Calculated properties

cubic BaFeO3 in Pm-3m, -2.25% biaxial strain in the (001) plane by r2SCAN => average volume per atom 12.0 A^3/atom; vs expt.: unstrained BaFeO3 (R3m): volume = 13.08 Å³/atom (293 K, diffraction)